We ran DFT (PBE) on a sheet of InNbP2Br2 (remark: doubtful) and found that its electron affinity χ is 5.51 eV. We ran DFT (PBE) on the (001) surface of MnAu2 (I4/mmm) (17.4 Å film) and found that its density of states within about 0.2 eV of the Fermi energy is 0.438 states/eV per atom, its spin polarization ratio near the Fermi energy is -34.42 % and its largest on-site spin moment is 3.971 μB. When CuInO2 (R3m, #160) is calculated with DFT (PBE), the atomic volume is 14.3 Å³/atom. Experiment gives CuInO2 (R-3m) a volume of 13.60 Å³/atom (diffraction). When Sc2AlInN4(010) (Cm, #8) (4.7 Å film) is calculated with r²SCAN+D3(BJ)-ATM (remark: doubtful: it includes the strain energy of another functional's geometry), the surface energy γ is 2.63 J m-2. When bct In(001) (6.8 Å film) is calculated with DFT (PBEsol) (remark: doubtful: the k-mesh, or the interpolation on it, may be too coarse), the surface energy γ is 0.48 J m-2. Experiment gives In (I4/mmm) a mean surface energy of 0.674 J/m² (high temperature, near melting point). We ran PET-MAD-S 1.6 (machine-learned potential) on AuCuSn2(001) (Pnnm, #58) (8.7 Å film) and found that its surface energy γ is 0.86 J m-2. We ran DFT (PBEsol) on MgZnSn2O6 (R3, #146) and found that its calculated density is 6.161 g cm⁻³, its mean distance to the closest neighbouring atom is 2.038 Å, its a-axis lattice constant is 5.294 Å, its c-axis lattice parameter is 14.10 Å and its average distance from Sn to its 6 nearest neighbors is 2.089 Å. We ran hybrid DFT (HSE06) on the (11-20) surface of PbSb2O6-type CaSb2O6 (P-31m) (8.0 Å film) and found that its calculated direct band gap is 3.430 eV. When SiGeCO6 (P2, #3) is calculated with MACE-MPA-0 (machine-learned potential), the heat of formation is -1.81 eV per atom. We ran PET-OMat-S (machine-learned potential) on the (100) surface of Cs2SnBrCl5 (I4mm) (11.1 Å film) and found that its surface energy γ is 0.07 J m-2. When Au substituting for Ir in TaIrCo2 (P4/mmm) (1 in 8) is calculated with DFT (PBE), the a-axis lattice constant is 3.782 Å, the c-axis lattice parameter is 3.697 Å, the mean distance between the dopant and its 12 nearest neighbours is 2.685 Å and the relative change in mean atomic volume is 0.573 %. We ran DFT (PBEsol) on a neutral Sb monovacancy (V_Sb) (site 2 of 2) in Mg3Sb2P4 (P-43m, #215) (36-atom cell, from the pure elements) and found that its E_f is 0.30 eV.